Calculated properties

## Sr$_{2}$HfZrO$_{6}$ in C2/m
MACE-MPA-0 (machine-learned potential) results
V/N: 14.2 Å³ per atom

## La$_{3}$NbO$_{7}$ in Cmcm
SevenNet-0+D3(BJ) (machine-learned potential) results
V/N: 14.9 Å³ per atom
measured: volume = 15.01 Å³/atom (diffraction)

## NaInSe2 in R-3m
MACE-MPA-0 (machine-learned potential) results
V/N: 24.7 Å³ per atom
measured: volume = 23.79 Å³/atom (diffraction)

## zinc-blende CdTe
DFT-LDA results
V/N: 32.9 Å³ per atom
measured: volume = 34.01 Å³/atom (diffraction)

## Ti$_{4}$CoIrNi$_{2}$Si$_{4}$ in Pm
DFT (PBE) results
V/N: 13.6 Å³ per atom

## HfZrBr$_{3}$Cl$_{5}$ in P1
PET-MAD-S 1.6+D3(BJ) (machine-learned potential) results
V/N: 29.4 Å³ per atom

## HfTiB4 in Immm
DFT (PBE) results
V/N: 9.3 Å³ per atom

## CoCu in R-3m
DFT (PBEsol) results
V/N: 10.9 Å³ per atom

## D024 TiNi$_{3}$
PET-OMat-S (machine-learned potential) results
V/N: 11.7 Å³ per atom
measured: volume = 11.67 Å³/atom (diffraction)

## In$_{2}$GaAl$_{3}$As$_{6}$ in C2/m
PET-OMat-S (machine-learned potential) results
V/N: 20.8 Å³ per atom

## GdCo$_{3}$Ni$_{2}$ in Cmmm
MACE-MPA-0 (machine-learned potential) results
remark: not the ground state
V/N: 13.9 Å³ per atom

## HgZn$_{2}$S$_{2}$Se in Imm2
DFT (PBEsol) results
V/N: 22.0 Å³ per atom

## SnGe$_{2}$ in P$\bar{3}$m1
PET-OMat-S (machine-learned potential) results
V/N: 28.0 Å³ per atom

## SnSi$_{5}$ in Imm2
PET-OMat-S (machine-learned potential) results
V/N: 22.5 Å³ per atom

## alpha-quartz SiO$_{2}$ in P3$_{2}$21
DFT-LDA results
V/N: 11.5 Å³ per atom
measured: volume = 12.62 Å³/atom (diffraction)

## TiAlO3 in R3c
SevenNet-0 (machine-learned potential) results
V/N: 9.8 Å³ per atom

## MgZn2O3 in P3m1
r2SCAN meta-GGA results
V/N: 11.8 Å³ per atom

## alpha-NaVO$_{3}$ in C2/c
DFT (PBE) results
V/N: 14.8 Å³ per atom
measured: NaVO3 (Cc): volume = 13.74 Å³/atom (diffraction)

## SnSi$_{4}$C$_{5}$ in Cm
MACE-MPA-0+D3(BJ) (machine-learned potential) results
V/N: 11.4 Å³ per atom

## YTeF in P4/nmm
DFT (PBE) results
V/N: 20.8 Å³ per atom

## Al2GaF9 in P-3m1
DFT-LDA results
V/N: 11.9 Å³ per atom

## Tl2TiF6 in P-3m1
AM05 results
V/N: 16.6 Å³ per atom

## Sb4S3Te3 in Cm
MACE-MPA-0+D3(BJ) (machine-learned potential) results
V/N: 27.3 Å³ per atom

## HfTiZr$_{2}$O$_{8}$ in P$\bar{4}$2m
MACE-MPA-0 (machine-learned potential) results
V/N: 11.2 Å³ per atom

## NbV$_{3}$Se$_{8}$ in C2/m
PET-OMat-S (machine-learned potential) results
V/N: 20.3 Å³ per atom

## CuFe in R-3m
CHGNet 0.3.0 (machine-learned potential) results
V/N: 11.7 Å³ per atom

## Al$_{3}$BP$_{4}$ in P$\bar{4}$3m
DFT (PBEsol) results
V/N: 18.0 Å³ per atom

## Ni$_{2}$PdSb$_{4}$ in C2/m
DFT (PBEsol) results
V/N: 19.3 Å³ per atom

## ScIn$_{3}$O$_{6}$ in Cm
DFT-LDA results
V/N: 12.6 Å³ per atom

## Pb$_{2}$SSe in P4/nmm
PET-OMat-S (machine-learned potential) results
V/N: 28.6 Å³ per atom

## SnSi3 in C2/m
GFN1-xTB (tight binding) results
V/N: 24.0 Å³ per atom

## In2GaN3 in I-4m2
DFT (PBE) results
V/N: 14.6 Å³ per atom